First-principles data

1. Na6 Pd1 Sn2 (#166), (0001) slab: r2SCAN meta-GGA surface energy 0.27 J m-2
2. Ag1 Al1 S1 Se1 (#9): r2SCAN+rVV10 ΔH$_f$ -0.80 eV per atom
3. Ti$_3$GaC$_2$ MAX phase, (20$\bar{2}$1) slab: r2SCAN meta-GGA surface energy 2.23 J m-2
4. α-As$_4$S$_4$: an optimally tuned hybrid (PBE-based, with a spin-orbit correction) theoretical E$_g$^dir − E$_g$ (optimally tuned hybrid) 0.12 eV
5. NaPaO3 (Pm-3m): HSE06 hybrid DFT theoretical E$_g$^dir 4.69 eV
6. hexagonal Ni$_2$P: r2SCAN meta-GGA ΔH$_f$ -0.49 eV per atom [lab value: formation enthalpy = -44 kcal/mol (298 K)]
7. Cd1 O3 Ti1 (#33): r2SCAN+rVV10 shear elastic modulus 88 GPa, E 227 GPa [lab value: Cd1 O3 Ti1 (perovskite, Pnma): shear modulus = 98 GPa (isotropic aggregate value)]
8. Sc5Te8 (C2/m): r2SCAN+rVV10 shear elastic modulus 20 GPa, E 50 GPa
9. Cs2RbYCl6 (Fm-3m): r2SCAN meta-GGA total magnetic moment per atom 0.00 μ_B/atom
10. Sr2LaBiO6 (P21/c): r2SCAN meta-GGA density ρ 6.47 g/cm3, crystal binding energy relative to isolated atoms 5.28 eV per atom
11. La1 Pd1 Sb2 (#129): r2SCAN+rVV10 bulk modulus 72 GPa
12. Ga2 Ni4 Ti3 (#166), (11$\bar{2}$0) slab, without spin polarization: r2SCAN meta-GGA vacuum work function 4.24 eV
13. rock salt ScSb (#225), without spin polarization: r2SCAN meta-GGA ΔH$_f$ -1.12 eV per atom [lab value: ScSb (Fm-3m): formation enthalpy = -224 kJ/mol (298 K, direct synthesis calorimetry)]
14. Ga2 O12 Se4 Sr1 (#2), without spin polarization: HSE06 hybrid DFT cell volume per atom 13.9 Å³ per atom
15. Ag2 Cd1 Ge1 Se4 (#82): r2SCAN meta-GGA total magnetic moment per atom 0.00 μ_B/atom
16. C$_5$H$_4$O$_2$N$_4$ (#2), B$_{\mathrm{C}}$: the study of a defect (r2SCAN+rVV10, against HSE06's band edges) formation energy of the defect with the Fermi level at mid-gap, under growth conditions that favour it 2.60 eV
17. Be1 Cd3 Te4 (#121), (110) slab: r2SCAN+rVV10 ionization energy (IE) calculated with a semilocal XC functional 5.51 eV, depth of the conduction band minimum below the vacuum level in semilocal DFT 3.86 eV
18. Ir1 Ti1 Zr1 (#129): r2SCAN meta-GGA bulk modulus 170 GPa
19. Na2 O1 Sb2 Ti2 (#139): r2SCAN+rVV10 highest magnetic moment on any atom 0.52 μ_B, saturation magnetization 0.00 T, modulus of the electron spin polarization P(E$_F$) 0.00 %, energy of the lowest non-ferromagnetic order relative to the ferromagnetic state -24 meV per magnetic atom
20. FeCo5 (Cmmm): r2SCAN+rVV10 ΔH$_f$ -0.01 eV per atom
21. Cu4TiS4 (I-42m): r2SCAN+rVV10 bulk modulus 89 GPa
22. Cd1 Cs1 Gd1 S3 (#63): r2SCAN meta-GGA highest magnetic moment on any atom 6.97 μ_B, saturation magnetization 0.00 T, energy of the lowest non-ferromagnetic order relative to the ferromagnetic state -2 meV per magnetic atom
23. Ge1 O8 Zr3 (#121), (001) slab: PET-MAD, on structures that it relaxed and DFT didn't (remark: on the second side of (001), with the saddle 0.95 eV below the gas) dissociative adsorption barrier of gas-phase H$_2$O (MLIP, on MLIP-relaxed structures) 0.00 eV
24. Mn3Fe (Pmmm), (110) surface: the study of adsorption in BEEF-vdW (on RPBE's structures) σ$_{BEEF}$-vdW(ΔE$_{ads}$(H)) 0.08 eV, σ$_{BEEF}$-vdW(ΔE$_{ads}$(N)) 0.34 eV, Bayesian error estimate (BEEF-vdW) for the difference in hydrogen and nitrogen adsorption energies 0.28 eV